When WTiO4 (I41md, no. 109) ((001)-plane biaxial strain: +2.4%) is calculated with r²SCAN, the mean atomic volume is 11.2 A^3/atom.

When Tl2YBiS4 (P2/m, no. 10) (P2/m ordering, 46% unlike pairs) is calculated with PET-OMAD-S (machine-learned potential), the mean atomic volume is 25.6 A^3/atom.

We ran LDA on fcc titanium and found that its mean atomic volume is 16.0 A^3/atom. Measurements on Ti (P63/mmc) find a volume of 17.64 Å³/atom (diffraction).

We ran r²SCAN on Cu2HgSnTe4 (I-42m, no. 121) and found that its mean atomic volume is 30.3 A^3/atom.

When ordered Hg0.6Zn0.4S (R3m, no. 160) ((11-20)-plane biaxial strain: +1%) is calculated with HSE06, the mean atomic volume is 23.8 A^3/atom.

We ran PBEsol on K2TaBr6 (Fm-3m, no. 225) ((001)-plane biaxial strain: +1.5%) and found that its mean atomic volume is 31.0 A^3/atom.

We ran LDA on CdI2-type magnesium diiodide (P-3m1, no. 164) and found that its mean atomic volume is 32.1 A^3/atom. When it is measured, the volume is 34.18 Å³/atom (150 K, diffraction).

When wolframite indium orthotantalate is calculated with PBEsol, the mean atomic volume is 12.1 A^3/atom. As measured, it has a volume of 11.98 Å³/atom (diffraction).

When Cd4SnSe2Te3 (R-3m) is calculated with PBEsol, the mean atomic volume is 25.9 A^3/atom.

When Ti2CdBr4 (C2/m, no. 12) is calculated with SOGGA, the mean atomic volume is 26.8 A^3/atom.

We ran MACE-MPA-0 (machine-learned potential) on Cu2HgIn2S5 (Cm) and found that its mean atomic volume is 23.0 A^3/atom.

We ran HSE06+D3 on C8H6S2 (P21/c, no. 14) (-0.75% axial strain in the [001] direction) and found that its mean atomic volume is 11.9 A^3/atom. Experiment gives unstrained C8H6S2 (P21/c) a volume of 11.96 Å³/atom (173 K, diffraction).

We ran MACE-MPA-0 (machine-learned potential) on Mg6Zr3Sc5 (Amm2) (Amm2 order with 62% unlike pairs) and found that its mean atomic volume is 23.4 A^3/atom.

When Bi3SbSeTe5 (R3m, no. 160) (pressurized to 2 GPa) is calculated with MACE-MPA-0+D3(BJ) (machine-learned potential), the mean atomic volume is 31.0 A^3/atom.

When In3Ga2P2As3 (Imm2, no. 44) ((010)-plane biaxial strain: -2.4%) is calculated with r²SCAN, the mean atomic volume is 24.2 A^3/atom.

When nitronium nitrate (nitrogen(V) oxide) (pressurized to 2 GPa) is calculated with rev-vdW-DF2, the mean atomic volume is 10.9 A^3/atom. As measured, N2O5 (P63/mmc) at ambient pressure has a volume of 11.89 Å³/atom (diffraction).

When Y4Hf3 (I4/mmm, no. 139) is calculated with HSE06, the mean atomic volume is 28.5 A^3/atom.

We ran PBEsol on Ba3SrFe2S9 (P3m1, no. 156) (remark: not the ground state) and found that its mean atomic volume is 23.4 A^3/atom.

We ran SevenNet-l3i5 (machine-learned potential) on PbGeSi (P-3m1, no. 164) and found that its mean atomic volume is 26.9 A^3/atom.

We ran r²SCAN on Ba5SnS6 (C2/m, no. 12) and found that its mean atomic volume is 31.7 A^3/atom.

We ran CHGNet 0.3.0 (machine-learned potential) on RbCdCl2Br (P4/mmm) (+2% uniaxial strain along [001]) and found that its mean atomic volume is 31.9 A^3/atom.

We ran rev-vdW-DF2 on arsenic(II) sulfide (Cmc21, no. 36) (pressurized to 4.5 GPa) and found that its mean atomic volume is 18.9 A^3/atom. In experiments on AsS (P21/c) at ambient pressure, the volume is 25.09 Å³/atom (293 K, diffraction).

We ran r²SCAN on CsPH (P1, no. 1) and found that its mean atomic volume is 32.7 A^3/atom.

We ran HSE06 on Sr2Ni2SnSi3 (Cm) (-0.75% uniaxial strain along [100]) and found that its mean atomic volume is 19.5 A^3/atom.